monoclinic ordered GeS0.5Te0.5 in Cm, neutral missing Te atom (V_Te), 36 atoms/cell
functional: PBE
theoretical energy of the lowest unoccupied state relative to the highest occupied state: 0.117 eV

orthorhombic BaZnOS in Cmcm, (100) surface, 7.8 Å thick film
functional: PBEsol
E_vac − E_CBM: 2.57 eV

1T-SnSe2 in P-3m1, sheet, 2 layers
functional: LDA
theoretical energy gap: 0.51 eV
measured: bulk SnSe2 (P-3m1): band gap = 1.2 eV (300 K, optical absorption)

Ga2SeS in P3m1, sheet, 2 layers
functional: HSE06@PBE
theoretical energy gap: 2.58 eV

Ga2AlInO6 in Cm, Si substituting for Ga (4-fold site), 1 in 6
functional: r2SCAN+D3(BJ)
theoretical largest energy gap near the Fermi level: 2.660 eV
theoretical energy of the lowest unoccupied state relative to the highest occupied state: 0.000 eV

tetragonal CaCo2P2 in I4/mmm
functional: LDA
density of electronic states g(E) within roughly 0.2 eV on either side of the Fermi level: 0.564 states/eV per atom
spin polarisation of the electronic states near the Fermi level: 24.86 %
maximum spin magnetic moment on a single atom: 0.521 μB
measured: ordered moment = 0.35 μB (single crystal, for Co, 4.2 K, zero-field 59Co NMR)

monoclinic ordered Mg0.75Zn0.25Se0.5S0.5 in Cm
functional: r2SCAN
mixing energy relative to Mg3ZnSe4 and Mg3ZnS4 in the Cm structure: 9.409 meV atom⁻¹

rhombohedral InTe in R3m, two-dimensional crystal, thickness of 3 layers
functional: PBE+D3(BJ)
average nearest-neighbor distance ⟨dNN⟩: 2.825 angstrom
distance between the outermost atomic planes: 22.97 angstrom
average interlayer spacing: 8.690 angstrom

YGa2N3 in P3m1, Mn substituting for Ga (site 2 of 2), 1 in 8
functional: PBE
total spin moment per cell: 4 μB
maximum spin magnetic moment on a single atom: 3.007 μB

Fe3Al in Fm-3m, neutral Fe vacancy (next to 4 Al and 4 Fe), 32-atom cell, Al-rich
functional: MACE-MPA-0 (machine-learned potential)
formation energy E_f: 0.89 eV

rhombohedral InGaO3 in R3c, Mo substitutional on In (Mo_In), with 25% molybdenum
functional: PBEsol
a-axis length: 5.255 angstrom
lattice constant c: 13.80 angstrom
average of the 6 shortest interatomic distances from the doping site: 2.097 angstrom
ΔV_atom/V_atom: 0.027 %

rock salt TlI, (001) surface, 14.2 Å thick film
functional: HSE06
theoretical energy gap: 3.23 eV
measured: bulk TlI (Cmcm): band gap = 2.79 eV